Within PET-MAD-S 1.6 (machine-learned potential), IrSi (space group P2$_1$3, no. 198) (remark: without LO-TO splitting) is found to have a highest Γ-point phonon frequency of 332 cm-1.
Within GFN1-xTB (tight binding), AgBr$_2$Cu (space group R$\bar{3}$m, no. 166) (remark: without LO-TO splitting) is found to have a highest Γ-point phonon frequency of 154 cm-1.
high quartz (O$_2$Si) was studied in Vashishta (force field) (remark: without LO-TO splitting), where its highest Γ-point phonon frequency equals 592 cm-1. Experimentally, O2Si (P42/mnm) has a highest zone-centre phonon of 966.2 cm⁻¹ (Raman).
B1 PbTe (under uniaxial strain of -1.2% in the [001] direction) was studied in CHGNet 0.3.0 (machine-learned potential) (remark: without LO-TO splitting), where its highest Γ-point phonon frequency equals 30 cm-1. As measured, unstrained PbTe (Fm-3m) has a highest zone-centre phonon of 31.7 cm⁻¹ (a transverse optical mode, at 300 K).
Within PBEsol, CdSSeZn (space group Pmm2, no. 25) (+2.25% biaxial (100) strain at constant perpendicular cell length) (remark: without LO-TO splitting) is found to have a highest Γ-point phonon frequency of 253 cm-1.
Fe2Pd (space group P-6m2) was studied in EAM (force field) (remark: without LO-TO splitting), where its highest Γ-point phonon frequency equals 251 cm-1.
AuIn$_4$ (space group C2/m, no. 12) was studied in PET-OMat-S (machine-learned potential) (remark: without LO-TO splitting), where its highest Γ-point phonon frequency equals 131 cm-1.
Within PBE, AlGaO$_3$ (space group Pm$\bar{3}$m, no. 221) (remark: without LO-TO splitting) is found to have a highest Γ-point phonon frequency of 805 cm-1.